First-principles data

β-elemental tin, at 1.5 GPa; PBE+D3(BJ); volume 27.0 Å³/atom; vs measured: Sn (I41/amd) at ambient pressure: volume 27.05 Å³/atom (diffraction)
TiGe (P6$_{3}$/mmc); WC; density of states within about 0.2 eV of the Fermi level 0.300 states/eV per atom
B$_{2}$NP (Amm2); LDA; lowest optical phonon at the zone centre (negative if imaginary) 370.0 cm⁻¹
ordered Ge$_{0.75}$Sn$_{0.25}$ (P$\bar{4}$m2); PBEsol; elastic constant C44 45.71 GPa; Poisson's ratio (Hill average) 0.241; Vickers hardness (empirical estimate) 5.554 GPa; longitudinal speed of sound in a polycrystal 4.450 km/s; transverse speed of sound in a polycrystal 2.599 km/s; elastic Debye temperature 290.9 K
wurtzite boron nitride, at 3 GPa; PBEsol; lowest optical phonon at the zone centre (negative if imaginary) 468.6 cm⁻¹; mean lattice thermal conductivity at 300 K 749.6 W/(m K); lattice thermal conductivity across the c axis at 300 K 765.4 W/(m K); lattice thermal conductivity along the c axis at 300 K 718.1 W/(m K); mean lattice thermal conductivity at 300 K with a single isotope of each element 1387 W/(m K); vs measured: BN (cubic, F-43m) at ambient pressure: thermal conductivity 6 W/(cm K), or 600 W/(m K) (polycrystal); BN (hexagonal, P63/mmc) at ambient pressure: thermal conductivity 3 W/(m K) (along c, approximate value); BN (phase not stated) at ambient pressure: thermal conductivity 390 W/(m K) (in the basal plane, 300 K, pyrolytic, parallel to layers, 95.6% dense)
theta-Al$_{2}$Cu, at 3 GPa; EAM (force field); volume 14.4 Å³/atom; vs measured: Al2Cu (I4/mcm) at ambient pressure: volume 14.96 Å³/atom (diffraction)
Ta$_{6}$SnSb (Pm$\bar{3}$); PBEsol; density of states within about 0.4 eV of the Fermi level 0.848 states/eV per atom; highest zone-centre vibration of the computed cell 194.1 cm⁻¹
In$_{2}$AlPSb$_{2}$ (I$\bar{4}$m2), on the lattice of Ga2AlPSb2; PBEsol; mean distance to the nearest neighbour 2.507 Å; mean distance from the In site to its 4 nearest neighbours 2.571 Å
cubic BAs (F-43m), +1% biaxial strain in the (001) plane; PBEsol; density 5.137 g/cm³; mean distance to the nearest neighbour 2.080 Å; shortest distance from B to its first shell of neighbours 2.080 Å; longest distance from B to its first shell of neighbours 2.080 Å; strain normal to the (001) plane -0.528 %; vs measured: unstrained BAs (F-43m): density 5.22 g/cm³
PtAg$_{2}$ (P$\bar{3}$m1), on the lattice of PtCu2; PBEsol; density of states within about 0.2 eV of the Fermi level 0.285 states/eV per atom; mean Fermi velocity 10.65 10⁵ m/s; Drude plasma energy (mean over directions) 8.225 eV; Drude plasma energy (in the basal plane) 8.560 eV; Drude plasma energy (along c) 7.509 eV; resistivity times mean free path, ρλ (mean over directions) 7.905 10⁻¹⁶ Ω m²
hexagonal close-packed osmium; PET-OMAD-S (machine-learned potential); elastic constant C44 212.4 GPa; Poisson's ratio (Hill average) 0.243; longitudinal speed of sound in a polycrystal 5.552 km/s; transverse speed of sound in a polycrystal 3.235 km/s; elastic Debye temperature 444.6 K; vs measured: C44 270 GPa (single crystal), Poisson's ratio 0.25 (hexagonal, 293 K), longitudinal speed of sound 5750 m/s (polycrystal, 293 K), transverse speed of sound 3340 m/s (hcp), Debye temperature 500 K (hexagonal)
rock-salt magnesium sulphide, +3% uniaxial strain along [001]; PBEsol; computed band gap 2.55 eV
WV2 (Fd-3m); PBEsol; bulk modulus 252 GPa
Ti$_{2}$RuC (P6$_{3}$/mmc); PBEsol (remark: without LO-TO splitting); highest zone-center phonon frequency 618 cm-1
NaCl-type titanium monoboride; LDA; bulk modulus 196 GPa
α-hafnium metal, at 4 GPa; r2SCAN; resistivity times mean free path, ρλ (in the basal plane) 15.20 10⁻¹⁶ Ω m²; resistivity times mean free path, ρλ (along c) 11.71 10⁻¹⁶ Ω m²
RuMo (P$\bar{3}$m1); PET-OMAD-S (machine-learned potential); volume 14.4 Å³/atom
OsO$_{2}$ (osmium(IV) oxide) (P4$_{2}$/mnm); LDA; density of states within about 0.2 eV of the Fermi level 0.457 states/eV per atom
RuNbN2 (P-3m1), on the lattice of TaNbN2; PBE; computed band gap 0.00 eV
IrAl$_{2}$ (P4/mmm); r2SCAN; volume 16.9 Å³/atom
rock-salt ScP (Fm-3m), at 16 GPa; PBE; density of states within about 0.2 eV of the Fermi level 0.130 states/eV per atom; Drude plasma energy (mean over directions) 3.603 eV; resistivity times mean free path, ρλ (mean over directions) 30.17 10⁻¹⁶ Ω m²
Sr$_{2}$Sn (Pnma); PBEsol; lattice constant a 8.193 Å; lattice constant b 5.357 Å; lattice constant c 10.01 Å; density 4.443 g/cm³; mean distance to the nearest neighbour 3.346 Å; vs measured: a = 8.401, b = 5.378, c = 10.078 Å (diffraction, on the paper's own axes), density 4.29 g/cm³ (NiSiTi type, X-ray diffraction)
Ag$_{2}$InSn (P4/mmm); PBEsol; computed band gap 0.00 eV
TiF$_{2}$ (titanium(II) fluoride) (Fm$\bar{3}$m); LDA; largest spin moment on one atom 1.731 μB